| Compound | Symmetry | System | Theory | Remark | Result | experimental value |
|---|---|---|---|---|---|---|
| monoclinic Fe2K6O5 | Cm | - | DFT (PBEsol) | - | E_f -1.3 eV/atom | - |
| orthorhombic AlRu3Ti4 | Pmmm | - | r2SCAN meta-GGA | - | calculated energy band gap 0.0 eV | - |
| monoclinic copper gallium telluride | Pm | - | rMS-RPBEl | - | calculated energy band gap 0.0 eV | CuGaTe2 (I-42d): band gap = 1.24 eV (at about 300 K) |
| tetragonal IrVCaGe2 | I-4m2 | - | BLYP | - | net magnetic moment μ 0.1 Bohr magnetons per atom | - |
| Ag2UO4 | I4/mmm | - | SevenNet-0 (machine-learned potential) | - | modulus of rigidity (Hill average) 17.45 GPa; Hill Young's modulus E_H 49.36 GPa; elastic tensor component C11 148.0 GPa; elastic tensor component C12 67.27 GPa; elastic tensor component C13 74.62 GPa; elastic tensor component C33 132.3 GPa | - |
| tetragonal PbB2Se4 | I422 | - | DFT (PBEsol) | doubtful | harmonic mean of the directional hole effective masses 0.409 m_0 | - |
| rhombohedral C5N4 | R3c | - | PBEsol+D3(BJ) | - | calculated energy band gap 6.0 eV | - |
| tetragonal Al3Fe4Mn | P4/mmm | uniaxially strained by +2% along [001], zero transverse strain | DFT (PBEsol) | - | mean nearest-neighbour (NN) spacing 2.437 Å; minimum distance from Fe to its nearest neighbors 2.399 Å; maximum distance from Fe to its first-shell neighbors 2.997 Å | - |
| CS2 | Cmce | at 2 GPa | HSE06+D3 | - | volume per atom 23 Å^3/atom | - |
| tetragonal Ga6PtCa | P4/mmm | - | r2SCAN+rVV10 | - | D(E) averaged from about 0.2 eV below to about 0.2 eV above E_F 0.285 states/eV per atom | - |
| C4F6 | R-3m | +2% biaxial strain in the (0001) plane | r2SCAN meta-GGA | - | calculated energy band gap 6.6 eV | - |
| rhombohedral C3I3N3 | R-3c | - | SevenNet-0+D3(BJ) (machine-learned potential) | without LO-TO splitting | highest phonon wavenumber at q = 0 (without LO–TO splitting) 1394 cm^-1 | C3I3N3 (R3m): highest zone-centre phonon = 2172 cm⁻¹ (78 K, Raman) |
| trigonal Ti2SiWC4 | P3m1 | - | r2SCAN meta-GGA | - | volume per atom 12 Å^3/atom | - |
| monoclinic lithium aluminate | Cm | - | r2SCAN meta-GGA | - | configurational energy (I-42d ordering taken as zero) 117.3 meV per atom | - |
| monoclinic HfBaAsPO8 | Cm | (100) in-plane biaxial strain of +2.4% | DFT (PBEsol) | doubtful: two programs disagree under PBEsol | strain-induced change in total energy 7.488 meV per atom | - |
| rhombohedral ScSiSe3 | R-3 | - | r2SCANh | - | calculated direct band gap 2.202 eV | - |
| hexagonal Sn2NiPdLa2 | P-6m2 | - | DFT (PBEsol) | - | incompressibility 75 GPa | - |
| orthorhombic CdMgGe2O4 | Pmm2 | - | HSE06 hybrid DFT | - | calculated direct band gap 1.178 eV | - |
| trigonal Ta2FeBa3O9 | P-3m1 | - | optB88-vdW | - | net magnetic moment μ 0.3 Bohr magnetons per atom | - |
| cubic GaFeRuCr | F-43m | in the unit cell of CrRuFeAl | DFT (PBEsol) | - | D(E) averaged from about 0.2 eV below to about 0.2 eV above E_F 0.886 states/eV per atom; Fermi velocity averaged over the Fermi surface 1.500 10⁵ m/s; spin polarization near the Fermi level 90.37 %; max. atomic spin moment m_s 1.215 μB | - |
| monoclinic Re2Ta2S6TeSe | Cm | - | rev-vdW-DF2 | doubtful: it includes the strain energy of another functional's geometry | E_f -0.8 eV/atom | - |
| tetragonal PtRu | P4/mmm | under +1.12% shear between [001] and [100] | LDA (VWN) | - | D(E) averaged from about 0.2 eV below to about 0.2 eV above E_F 1.384 states/eV per atom; Fermi velocity averaged over the Fermi surface 4.710 10⁵ m/s | - |
| monoclinic MoTiSe4 | P2/m | - | vdW-DF | - | D(E) averaged from about 0.2 eV below to about 0.2 eV above E_F 0.626 states/eV per atom | - |
| monoclinic TiZrSe3Te | Cm | (100) in-plane biaxial strain of -3% | r2SCAN+rVV10 | - | cell parameter a 14.27 Å; b-axis length 3.617 Å; c-axis length 6.274 Å; calculated density 5.729 g/cm^3; mean nearest-neighbour (NN) spacing 2.606 Å; minimum distance from Se to its nearest neighbors 2.540 Å | - |